We ran r2SCAN+rVV10 on CaSc7In8Te16 in C2/m and found that its crystal density is 5.69 g/cm3, its energy relative to the most stable decomposition products is 28 meV per atom, its E_coh is 3.91 eV/atom and its density of states at the Fermi level is 0.07 per eV per atom.
We ran r2SCAN+D4 on W12Po2Se11S11 in P31m and found that its formation energy per atom is -0.66 eV/atom.
When Bi2In3O8 in C2/m is calculated with r2SCAN meta-GGA, the rigidity modulus is 33 GPa and the Young's modulus E is 90 GPa.
When the (201) surface of Cs5Ge3 in C2 is calculated with r2SCAN meta-GGA, the surface energy is 0.09 J m-2.
We ran HSE06 hybrid DFT on Th3Ni3As4 in I-43d and found that its calculated bandgap energy is 1.42 eV.
We ran r2SCAN meta-GGA on Ca12Be17O29 in F-43m and found that its V/N is 11.7 A^3/atom. When it is measured, the volume is 11.89 Å³/atom (diffraction).
When LuHf2IrGeAs in Pmmn is calculated with r2SCAN meta-GGA, the bulk modulus K is 129 GPa.
When MoRe2As7 in I4/mmm (no spin) is calculated with r2SCAN+rVV10, the formation energy per atom is -0.22 eV/atom.
When ZrSnO4 in P2/c is calculated with DFT (PBEsol), the V/N is 12.2 A^3/atom.
We ran r2SCAN meta-GGA on Li3InV2O8 in R3 and found that its bulk modulus K is 64 GPa.
We ran r2SCAN meta-GGA on lanthanum monogermanide in Cmcm and found that its calculated bandgap energy is 0.00 eV. In the lab, LaGe (Pnma) shows a band gap of 0 eV (a metal, no gap).
When Ti2Ni4Pd5Al in P4/mmm is calculated with DFT-LDA, the crystal density is 9.77 g/cm3, the energy relative to the most stable decomposition products is 38 meV per atom and the density of states at the Fermi level is 0.34 per eV per atom.
When In4GaAs5 in I-4m2 (start: HSE06, carriers: electrons) is calculated with G₀W₀@HSE06, with spin-orbit coupling where it matters, averaged at 300 K, over all directions, the mean G₀W₀ electron effective mass is 0.04 m0.
When the (001) surface of Na4RuIr3Ge4 in P-42m (slab: large) is calculated with r2SCAN meta-GGA, the hydrogen adsorption energy calculated with the r²SCAN functional is -0.19 eV, the energy of adsorption of CO (r²SCAN meta-GGA) is -0.35 eV and the E_ads(H) − E_ads(CO) (r²SCAN) is 0.16 eV.
When CsCl-type lithium auride in Pm-3m is calculated with r2SCAN meta-GGA, the net magnetization is 0.00 μB per atom.
We ran HSE06 hybrid DFT on MgAl4As4Te in Cmc21 and found that its calculated bandgap energy is 2.26 eV.
We ran r2SCAN+rVV10 on the (110) surface of Y2C3 in I-43d and found that its surface energy is 1.33 J m-2.
When NdCoSiF in P4/nmm is calculated with r2SCAN meta-GGA, the rigidity modulus is 72 GPa and the Young's modulus E is 181 GPa.
We ran HSE06 hybrid DFT on Ti8Sn15MoO48 in Cmm2 (remark: the magnetic order is undecided) and found that its maximum local magnetic moment is 1.08 μB and its volume magnetization μ0M is 0.03 T.
When ZnHf(BO3)2 in R-3 is calculated with HSE06 hybrid DFT, the net magnetization is 0.00 μB per atom.
When HoMoO4Cl in C2/m is calculated with r2SCAN meta-GGA, the rigidity modulus is 23 GPa and the Young's modulus E is 62 GPa.
We ran r2SCAN meta-GGA on the (30-1) surface of Be2Ge2As3P in C2 and found that its surface energy is 1.00 J m-2.
When AcCuAs2 in Imm2 is calculated with r2SCAN+rVV10, the formation energy per atom is -0.96 eV/atom.
We ran HSE06 hybrid DFT on arsenic trioxide in Pnn2 and found that its calculated minimum direct energy gap is 5.34 eV and its calculated E_gap with SO coupling is 5.24 eV. In the lab, As2O3 (monoclinic, P21/c) shows a band gap of 4.0 eV. In the lab, As2O3 (phase not stated) shows a band gap of 4.0 eV.
When Y4Hf5N10 in P2/m is calculated with DFT-LDA, the V/N is 13.0 A^3/atom.
We ran r2SCAN+rVV10 on AgCuGeS3 in Cc and found that its crystal density is 4.75 g/cm3 and its E_coh is 3.77 eV/atom.
We ran r2SCAN meta-GGA on Ca2Ni7 in R-3m and found that its rigidity modulus is 59 GPa and its Young's modulus E is 153 GPa.
We ran r2SCAN+U on the (10-13) surface of Zn2Mo3O8 in P63mc (remark: may be polar) and found that its surface energy is 1.30 J m-2.
When the (10-10) surface of TlFe(CO3)(SeO3) in P31c is calculated with r2SCAN+U+rVV10, the surface energy is 0.62 J m-2.
When PmNiSi2 in Cmcm is calculated with r2SCAN meta-GGA, the crystal density is 6.39 g/cm3, the energy relative to the most stable decomposition products is -32 meV per atom and the density of states at the Fermi level is 0.39 per eV per atom.
When Hf3Os4Ga in Im-3m is calculated with r2SCAN meta-GGA, the bulk modulus K is 239 GPa.
We ran r2SCAN+rVV10 on thallium gallium diselenide in P-4m2 and found that its net magnetization is 0.00 μB per atom.